With r2SCAN meta-GGA, we obtain for orthorhombic CoSi (Pmmn) (remark: doubtful: it includes the strain energy of another functional's geometry) an E_f of -0.3 eV/atom. As measured, CoSi (FeSi type, P213) has a formation enthalpy of -24 kcal/mol. With DFT (PBE), we obtain for orthorhombic Pb2SSe (Pmmn) an E_f of -0.5 eV/atom. Calculations on monoclinic Al2In3As5 (Cm) with r2SCAN meta-GGA yield an E_f of -0.5 eV/atom. Calculations on WMoSe4 (Cc) with PET-OMat-S (machine-learned potential) (remark: doubtful: it includes the strain energy of another functional's geometry) yield an E_f of -0.6 eV/atom. Calculations on monoclinic YSc3B2N6 (Cm) with DFT (PBEsol) yield an E_f of -1.3 eV/atom. Calculations on orthorhombic TiZrGe2 (Pmma) with DFT (PBEsol) yield an E_f of -0.6 eV/atom. With rev-vdW-DF2, we obtain for B2NP (P3m1) an E_f of 0.0 eV/atom. Calculations on monoclinic Sn3GeO4 (Cm) with rev-vdW-DF2 yield an E_f of -1.4 eV/atom. With PET-MAD-S 1.6 (machine-learned potential), we obtain for triclinic Ge2Sb2Te5 (P-1) (ordering with P-1 symmetry, 61% of pairs unlike) an E_f of -0.1 eV/atom. Experimentally, Ge2Sb2Te5 (layered tetradymite-like, P-3m1) has a formation enthalpy of -96.16 kJ/mol (298 K, silver-saturated, extrapolated from 455-505 K, EMF of galvanic cells). Calculations on orthorhombic HfSiO4 (Cmmm) with SevenNet-l3i5+D3(BJ) (machine-learned potential) yield an E_f of -3.0 eV/atom. In the lab, HfSiO4 (I41/amd) shows a formation enthalpy of -2050 kJ/mol, or -3.542 eV/atom (powder, 298 K, drop solution calorimetry). Calculations on rhombohedral In2SeS (R3m) with r2SCAN+D3(BJ) (remark: doubtful: it includes the strain energy of another functional's geometry) yield an E_f of -0.7 eV/atom. Calculations on rhombohedral SrBaO2 (R-3m) with DFT (PBEsol) yield an E_f of -2.0 eV/atom. Calculations on tetragonal Sn2PtFeLa (I-4m2) with DFT (PBE) yield an E_f of -0.5 eV/atom. With LAK, we obtain for tetragonal NbTiPb2O6 (P4/mmm) (remark: doubtful: it includes the strain energy of another functional's geometry) an E_f of -2.5 eV/atom. Calculations on orthorhombic Ga2Zn3Au3 (Amm2) with rev-vdW-DF2 (remark: doubtful: it includes the strain energy of another functional's geometry) yield an E_f of -0.1 eV/atom. Calculations on tetragonal AgLiO (I4/mmm) (starting from the I-4m2 structure) with r2SCAN meta-GGA yield an E_f of -1.1 eV/atom. Calculations on monoclinic NbTi3O8 (P2/m) with DFT-LDA (remark: doubtful: it includes the strain energy of another functional's geometry) yield an E_f of -3.3 eV/atom. Calculations on rhombohedral Ga2InBiO6 (R-3) (ordering with R-3 symmetry, 100% of pairs unlike) with DFT-LDA (remark: doubtful: it includes the strain energy of another functional's geometry) yield an E_f of -1.8 eV/atom. Calculations on monoclinic CrMoC2Se2 (P2/m) with DFT (PBE) (remark: doubtful: it includes the strain energy of another functional's geometry) yield an E_f of 0.6 eV/atom. With revPBE, we obtain for rhombohedral Pb2GeSi (R3m) an E_f of 0.4 eV/atom. With DFT-LDA, we obtain for trigonal Pb2Si4C3Ge3 (P3m1) (remark: doubtful: it includes the strain energy of another functional's geometry) an E_f of 0.5 eV/atom. With DFT (PBE), we obtain for Na2CsS3 (Amm2) an E_f of -0.8 eV/atom. With PBE+D3(BJ), we obtain for hexagonal VMoSe4 (P-6m2) an E_f of -0.7 eV/atom. Calculations on monoclinic Ni2IrPtSi4 (Pm) with PET-OMat-S (machine-learned potential) yield an E_f of -0.6 eV/atom.